Simulation summary

When strontium hafnium lead oxide (Sr4HfPbO8) (space group P2/m) (under +6.75% shear between [001] and [010]) is calculated with MS-B86bl, the calculated E_g is 1.97 eV.

Experimentally, ZnWO4 (wolframite, P2/c) has a = 4.68, b = 5.712, c = 4.933 Å (powder x-ray diffraction, on the paper's own axes). Experimentally, unstrained ZnWO4 (sanmartinite, P2/c) has a density of 7.872 g/cm³ (X-ray density). We ran r2SCAN on monoclinic ZnWO4 (+2.4% uniaxial deformation along [001]) and found that its a-axis lattice constant is 4.639 Å, its unit cell dimension b is 5.675 Å, its c is 5.030 Å, its density is 7.855 g cm⁻³, its nearest-neighbor distance averaged over all atoms is 1.872 Å and its shortest W–neighbor distance in the first coordination shell is 1.789 Å.

We ran PBEsol on tau-MnAl (space group P4/mmm) (-2.4% biaxial strain in the (110) plane) and found that its lowest zone-center optical phonon frequency (negative if imaginary) is 289.6 cm^-1.

We ran rVV10 on H6O2ICl (space group R3m) ((0001)-plane biaxial strain: -2%) and found that its volume is 13.8 A^3/atom.

Experimentally, NaNbO3 (Pbcm) has a volume of 11.92 Å³/atom (diffraction). We ran HSE06 on NaNbO3 (space group P4mm) and found that its volume is 12.4 A^3/atom.

We ran HSE06 on Ag4SnSb (space group P4/mmm) and found that its B_0 is 73 GPa.

Measurements on TiAgF6 (P-1) find a volume of 14.10 Å³/atom (diffraction). We ran HISS on titanium silver fluoride (TiAgF6) (space group P-1) and found that its volume is 16.0 A^3/atom.

When NbReSe2Te2 (space group P3m1) is calculated with optB88-vdW, the volume is 24.3 A^3/atom.

When PtGe3S4Se2Te2 (space group P1) is calculated with r2SCAN+D3(BJ), the lowest zone-center optical phonon frequency (negative if imaginary) is 75.65 cm^-1.

When barium magnesium selenide (BaMgSe2) (space group P63/mmc) is calculated with SG4, the ΔH_f is -1.53 eV per atom.

We ran rev-vdW-DF2 on TaNbPt2S6Se2 (space group Cm) (remark: doubtful: it includes the strain energy of another functional's geometry) and found that its ΔH_f is -0.70 eV per atom.

We ran LDA+SOC on Sn2Si3 (space group Imm2) and found that its density of states within about 0.2 eV of the Fermi energy is 0.074 states/eV per atom.